First-principles data

* rock-salt lanthanum monoselenide: r²SCAN intrinsic resistivity at 300 K 23.4 μΩ-cm; vs expt.: resistivity = 50 μΩ cm (NaCl type)
* omega-titanium, at p = 3 GPa: MEAM (force field) (remark: without LO-TO splitting) top zone-centre optical mode 263 1/cm
* face-centered cubic iridium: optB86b-vdW mean atomic volume 14.4 Å³ per atom; vs expt.: volume = 14.15 Å³/atom (diffraction)
* Al<sub>2</sub>BAs<sub>3</sub> (I-4m2): PET-MAD-S 1.6 (machine-learned potential) mean atomic volume 19.7 Å³ per atom
* HgZn<sub>2</sub>SSe<sub>2</sub> (I-4m2): GGA-PBEsol mean atomic volume 23.3 Å³ per atom
* B2 HfRu (Pm-3m): GGA-PBEsol (remark: without LO-TO splitting) top zone-centre optical mode 171 1/cm
* AuIn<sub>2</sub> (Fm-3m): LDA+SOC electronic density of states near the Fermi level (within about 0.2 eV) 0.350 states/eV per atom, average band velocity magnitude at E<sub>F</sub> 10.98 10⁵ m/s
* B3 aluminum antimonide, ε<sub>biax</sub> = +1.5% in the (110) plane: GGA-PBEsol mean atomic volume 29.8 Å³ per atom; vs expt.: unstrained AlSb (F-43m): volume = 28.86 Å³/atom (diffraction)
* cubic BAs (F-43m), -2.25% uniaxial strain along [110], other dimensions held: r²SCAN calculated band gap 1.15 eV; vs expt.: unstrained BAs (zincblende, F-43m): band gap = 1.82 eV
* ZnTe (F-43m), -1.5% biaxial strain in the (110) plane, other dimensions held: GGA-PBE reciprocal of the direction-averaged inverse hole effective mass 0.201 mₑ; vs expt.: unstrained ZnTe (F-43m): hole mass = 0.6 m_e (300 K)
* K2Mg2SbP (Imma): GGA-PBEsol Hill-averaged shear modulus G<sub>H</sub> 16.32 GPa, Hill Young's modulus E<sub>H</sub> 40.23 GPa, highest zone-center phonon frequency of the computed cell 316.8 1/cm, excess enthalpy over a mechanical mixture of P4/nmm KMgSb and P4/nmm KMgP 18.11 meV/atom, VRH Poisson's ratio 0.233, aggregate compressional wave velocity V<sub>P</sub> 4.135 km/s
* NaCl-type scandium monosulfide, +1.6% strain applied along the [001] axis: GGA-PBEsol electronic density of states near the Fermi level (within about 0.2 eV) 0.515 states/eV per atom, average band velocity magnitude at E<sub>F</sub> 7.343 10⁵ m/s, isotropically averaged Drude plasma energy 6.756 eV, ω<sub>p</sub> (basal plane) 6.814 eV, c-axis Drude plasma frequency 6.638 eV, ⟨ρλ⟩ (orientational average) 8.445 10⁻¹⁶ Ω m²
* zinc-blende CdTe (F-43m): PBE+D3 calculated band gap 0.84 eV; vs expt.: band gap = 1.44 eV (β, 300 K)
* HfWCN (P3m1): GGA-PBE formation enthalpy -0.60 eV per atom
* Ni3Y2S2 (R-3m): GGA-PBEsol theoretical density 6.066 g/cm3, average distance from each atom to its closest neighbor 2.347 angstrom, a 5.300 angstrom, length of lattice vector c 14.11 angstrom, mean first-shell distance at the Y site 2.785 angstrom
* B<sub>2</sub>AlNP<sub>2</sub> (Imm2): GGA-PBEsol electronic density of states near the Fermi level (within about 0.2 eV) 0.130 states/eV per atom